Calculated properties

r2SCANh gives C8H6IN (P-1) a calculated band gap of 3.96 eV.

PET-OMat-S (machine-learned potential) gives Be3Zn3S4Te2 (P3m1) a bulk modulus K of 65 GPa.

DFT-LDA gives orthorhombic ordered In0.8Ga0.2P0.2Sb0.8 (Imm2) (remark: doubtful: it includes the strain energy of another functional's geometry) a ΔE_f of -0.09 eV per atom.

r2SCAN+D3(BJ)-ATM gives triclinic C4Br4S3 (P-1) (biaxially strained by -0.75% in the (010) plane) an electron band mass of 1.43 m_e.

rev-vdW-DF2 predicts that tetragonal mercury oxide (HgO) (I4/mmm) (remark: doubtful) has a density of states N(E) averaged over approximately E_F ± 0.4 eV of 0.388 states/eV per atom.

Hartree-Fock predicts that cubic Ba2UNiO6 (Fm-3m) has a mean atomic volume of 15.2 Å³ per atom.

SevenNet-l3i5 (machine-learned potential) predicts that rhombohedral V3W3Sb2 (R32) has a lowest zone-centre optic mode frequency (negative when imaginary) of 94.91 1/cm.

sX-LDA gives triclinic C10H8Br2F2Sb2Pt (P-1) (biaxially strained by +2% in the (100) plane) a calculated minimum direct energy gap of 0.817 eV.

HSE06 hybrid DFT gives trigonal Cu5Co7 (P3m1) a calculated band gap of 0.00 eV.

r2SCAN meta-GGA gives RuIn2 (I4/mcm) (on the lattice of RuSn2) a stiffness matrix element C33 of 167.6 GPa, a stiffness matrix element C44 of 70.79 GPa, a VRH Poisson's ratio of 0.152, a longitudinal sound speed in the polycrystalline material of 4.155 km/s, a S-wave velocity of the polycrystalline material of 2.662 km/s and a θ_D from the mean sound velocity of 323.1 K.

DFT (PBEsol) predicts that rhombohedral AlNiO3 (R3c) (remark: without LO-TO splitting) has a highest-frequency Γ mode without LO–TO splitting of 673 1/cm.

EAM (force field) predicts that orthorhombic Co2Ag3Cu3 (Amm2) (+4.5% [010]/[001] shear strain) has a strain energy per atom of 5.472 meV atom⁻¹ and a shear stress of 2.761 GPa.

optB88-vdW predicts that cubic NiCu (Pm-3m) has a mean atomic volume of 11.4 Å³ per atom.

vdW-DF-cx predicts that SrMgGa4 (P6/mmm) (remark: doubtful: it includes the strain energy of another functional's geometry) has a ΔE_f of -0.38 eV per atom.

CHGNet 0.3.0 (machine-learned potential) predicts that Mo2IrO6 (P-3m1) (at 10 GPa) (remark: not the ground state) has a mean atomic volume of 10.1 Å³ per atom.

DFT-LDA predicts that WSe2 (P-6m2) (+3% biaxial strain in the (0001) plane) has a harmonic mean of the directional hole effective masses of 0.768 m_e, a strain energy per atom of 25.05 meV atom⁻¹ and a mean in-plane stress σ_∥ (positive = tensile) of 6.402 GPa. In the lab, WSe2 (1H monolayer, P63/mmc) shows a hole mass of 0.42 m_e (monolayer, doped, scanning SET compressibility).

r2SCAN+rVV10 predicts that orthorhombic Cu2TiSe2Te (Imm2) has a ΔE_f of -0.52 eV per atom.

DFT (PBEsol) predicts that tetragonal Fe5GaAl2 (P4/mmm) has a mean atomic volume of 11.2 Å³ per atom.

DFT (PBEsol) gives ThBi (R-3m) a ΔE_f of -0.30 eV per atom.

r2SCAN+rVV10 gives rhombohedral Y4Ag2ZnGa (R-3m) a mean atomic volume of 23.1 Å³ per atom.

DFT (PBEsol) gives tetragonal Ti3Ru2Cu (I4/mmm) (I4/mmm-type order, 67% pairs of dissimilar atoms) a ΔE_f of -0.49 eV per atom.

r2SCAN meta-GGA predicts that Cs3RhF6 (R-3) (remark: doubtful) has an electron band mass of 2.22 m_e.

PET-OMat-S (machine-learned potential) gives tetragonal MgAg2ZrSe4 (I-4) (remark: without LO-TO splitting) a highest-frequency Γ mode without LO–TO splitting of 260 1/cm.

r2SCAN meta-GGA predicts that AlAsS4 (I-4) has a Hill shear modulus of 15.19 GPa, a Young's modulus (Voigt–Reuss–Hill average) of 37.40 GPa, a stiffness matrix element C11 of 42.57 GPa, a stiffness matrix element C12 of 1.05 GPa and a stiffness matrix element C13 of 23.44 GPa.